First-principles data

compound & symmetry & case & theory & result & observed \\
\hline
MnFeNi6 & P4/mmm & -0.8% biaxial strain in the (001) plane & MACE-MPA-0 (machine-learned potential) & elastic strain energy 1.384 meV/atom; average in-plane stress (tensile positive) -2.507 GPa & - \\
PbGeO2 & P4/nmm & on the lattice of SnGeO2 & WC & computed min. direct gap 1.363 eV & - \\
Pb$_3$ZrTi$_2$O$_9$ & No. 25 & under biaxial strain of +3% in the (010) plane, other dimensions fixed & DFT (r2SCAN) & elastic strain energy 14.64 meV/atom; average in-plane stress (tensile positive) 5.624 GPa & - \\
KIn$_2$Cl$_3$ & No. 71 & - & SevenNet-l3i5 (machine-learned potential) & atomic volume 34.2 Å³/atom & - \\
MnZnSe$_2$ & No. 187 & - & DFT-PBEsol & Fermi velocity averaged over the Fermi surface 2.827 10⁵ m/s; highest spin moment of any atom 4.279 μB & - \\
copper & - & - & MEAM (force field) & atomic volume 11.8 Å³/atom & volume 11.58 Å³/atom (diffraction) \\
Ba2LaSbO6 & R-3 & -2% biaxial strain in the (0001) plane & DFT-PBE & elastic strain energy 7.711 meV/atom; average in-plane stress (tensile positive) -3.649 GPa & - \\
ZrCrN$_2$ & No. 187 & - & SevenNet-0 (machine-learned potential) & atomic volume 10.7 Å³/atom & - \\
Si$_8$Ge$_7$C & No. 216 & (001) in-plane biaxial strain of +1% & PET-MAD-S 1.6 (machine-learned potential) & atomic volume 19.9 Å³/atom & - \\
NaHZnSiO$_4$ & No. 19 & - & DFT-PBEsol & atomic volume 11.5 Å³/atom & - \\
Fe$_3$Co$_2$Mn & No. 164 & - & MACE-MPA-0 (machine-learned potential) & arithmetic mean of the Voigt and Reuss shear moduli 85.83 GPa; modulus of elasticity (Hill average) 219.8 GPa; elastic constant C$_{11}$ 320.2 GPa; elastic constant C$_{12}$ 107.9 GPa; elastic constant C$_{13}$ 72.80 GPa; elastic constant C$_{33}$ 356.7 GPa & - \\
Co$_9$Al$_2$Ge & No. 164 & - & DFT-PBE & computed band gap 0.00 eV & - \\